First-principles data

Compound	Symmetry	System	Method	Remark	Result	lab value
ilmenite-type BiNaO3	-	-	GLLB-SC	doubtful	harmonic average of the effective mass of holes over crystal directions 3.659 m_e	-
B2 CuTi	-	-	r²SCAN	-	net magnetization 0.5 μB/atom	-
Heusler SnCuRh2	-	ε_biax = +1.2% in the (001) plane	GGA-PBE	-	lowest zone-center optical phonon frequency (negative if imaginary) 150.1 cm⁻¹	-
LuTaO4	Pnc2	-	GGA-PBE	-	mean atomic volume 13 Å^3/atom	LuTaO4 (P2/c): volume = 11.92 Å³/atom (diffraction)